Crystal; Space group; System; Method; Remark; Result; experiment
CaNS3; R-3; on the lattice of CaNSe3; HSE06+D3(BJ)-ATM; -; calculated lowest direct band-gap energy E_dir 0.681 eV; -
NbNiCu2; F-43m; -; DFT (PBE); -; calculated E_gap 0.0 eV; -
indium gallium aluminum oxide In2GaAlO6; R3; +1% uniaxial strain along [0001]; revPBE; -; hole eff. mass (directional harmonic avg.) 1.681 m_e; -
InB7N8; Amm2; -; PET-OMAD-S+D3(BJ) (machine-learned potential); -; formation energy -0.8 eV/atom; -
Mn-Fe-Pt compound MnFe2Pt; P-6m2; -; WC; doubtful; V/N 12 Å³ per atom; -
R8 Si; -; -1% biaxial strain in the (0001) plane; PET-MAD-S 1.6 (machine-learned potential); -; V/N 18 Å³ per atom; unstrained Si (Fd-3m): volume = 20.02 Å³/atom (300 K, diffraction)
Ge2N4Si; P21/m; -1% uniaxial strain along [100]; HSE06@PBE; -; calculated E_gap 4.3 eV; -
C2SiTa; R3m; -; DFT (PBEsol); -; lowest optical phonon frequency at Γ (imaginary shown as negative) 137.2 cm^-1; -
hafnium zirconium selenide HfZrSe4; R-3m; -; r2SCAN meta-GGA; -; density of electronic states g(E) within roughly 0.2 eV on either side of the Fermi level 0.216 states/eV per atom; -
AgCu2In; F-43m; at 8 GPa; DFT (PBEsol); -; calculated E_gap 0.0 eV; -
Sc5Co4Si6; Immm; -; DFT (PBE); -; net magnetization 0.0 μB per atom; -
hafnium zirconium sulfide HfZrS4; P2/m; -; PBE+D3(BJ); -; calculated lowest direct band-gap energy E_dir 0.902 eV; -
tantalum vanadium oxide TaVO4; P-421m; spins ferromagnetic; r2SCAN+rVV10; doubtful: it includes the strain energy of another functional's geometry; formation energy -3.0 eV/atom; -
zirconium titanium nitride ZrTi4N5; R-3m; -; MACE-MPA-0 (machine-learned potential); -; single-crystal elastic constant C44 172.5 GPa; -
CsTlCl3; Fm-3m; -3% biaxial strain in the (001) plane; r2SCAN meta-GGA; -; "ρ_calc 4.440 g cm⁻³; average nearest-neighbor distance 2.862 angstrom; shortest Cs–neighbor distance in the first coordination shell 3.831 angstrom; maximum distance from Cs to its first-shell neighbors 3.920 angstrom; strain component in the direction normal to (001) 1.503 %"; -
Au-Na compound Au2Na; Fd-3m; -; MACE-MPA-0 (machine-learned potential); without LO-TO splitting; highest-frequency Γ mode without LO–TO splitting 175 cm^-1; -
Ni-Pt-Cu-Al compound Ni2PtCuAl2; P-4m2; -; DFT (PBEsol); -; "unit-cell parameter a 4.130 angstrom; cell parameter along the c axis 5.278 angstrom; ρ_calc 7.931 g cm⁻³; average nearest-neighbor distance 2.416 angstrom; shortest Pt–neighbor distance in the first coordination shell 2.472 angstrom; maximum distance from Pt to its first-shell neighbors 2.639 angstrom"; -
lanthanum bismuth aluminum oxide LaBiAl2O6; P-3m1; -; DFT (PBE); -; formation energy -2.5 eV/atom; -
GeMg2O6Sn; R3; +1.6% uniaxial strain along [1-100], other dimensions held; vdW-DF-C09; -; calculated lowest direct band-gap energy E_dir 3.111 eV; -
hafnium niobium titanium oxide HfNbTi2O8; Pmmm; -; rev-vdW-DF2; -; density of electronic states g(E) within roughly 0.4 eV on either side of the Fermi level 0.403 states/eV per atom; -
Sn2GeSi; P3m1; at 1.5 GPa; PET-OMat-S (machine-learned potential); -; V/N 28 Å³ per atom; -
GeO8SiSn2; C2/m; -; PET-MAD-S 1.6 (machine-learned potential); -; V/N 10 Å³ per atom; -
CdSeSn2Te2; P3m1; -; DFT (PBE); -; incompressibility 42 GPa; -
S2SeSn3; C2/m; +1% uniaxial strain along [001]; rev-vdW-DF2; -; "unit-cell parameter a 11.61 angstrom; b 4.120 angstrom; cell parameter along the c axis 12.62 angstrom; ρ_calc 5.492 g cm⁻³; average nearest-neighbor distance 2.650 angstrom; shortest Se–neighbor distance in the first coordination shell 2.742 angstrom"; -